Simulation summary

1. AgAlSeS (I212121): DFT-PBEsol lattice constant a 5.685 Å, lattice constant b 5.843 Å, lattice constant c 10.74 Å, density 4.575 g/cm³, mean distance to the nearest neighbour 2.363 Å, shortest distance from Al to its first shell of neighbours 2.276 Å
2. orthorhombic In$_{2}$GaP$_{3}$ (Imm2), uniaxial strain ∥ [001]: -2.4%, transverse dimensions constant: rSCAN calculated band gap 1.43 eV
3. tetragonal NaAlTe$_{2}$ (I4/mcm): PBE+D4 (remark: doubtful) hole mass (harmonic mean over directions) 0.487 m_e
4. trigonal Co$_{2}$Ni$_{2}$CuPd (P3m1), uniaxial [0001] strain of +2%: MACE-MPA-0 (machine-learned potential) energy relative to the unstrained cell 4.241 meV/atom, uniaxial stress, positive in tension 5.573 GPa
5. rhombohedral KNaF$_{2}$ (R$\bar{3}$m), applied [11$\bar{2}$0]–[0001] shear of +6.75%: DFT-PBEsol energy relative to the unstrained cell 6.171 meV/atom, shear stress 1.900 GPa
6. cubic perovskite LaAlO$_{3}$: DFT-HSE06 calculated band gap 4.84 eV; vs measured: LaAlO3 (phase not stated): band gap 5.8 eV
7. tetragonal Fe$_{3}$PtPd$_{2}$ (P4/mmm): PET-OMat-S (machine-learned potential) formation energy -0.12 eV/atom
8. 27R-SiC, (0001) biaxial strain, ε = +2%: DFT (LDA) calculated band gap 1.94 eV; vs measured: unstrained SiC (4-layer polytype, P63mc): band gap 3.27 eV (optical)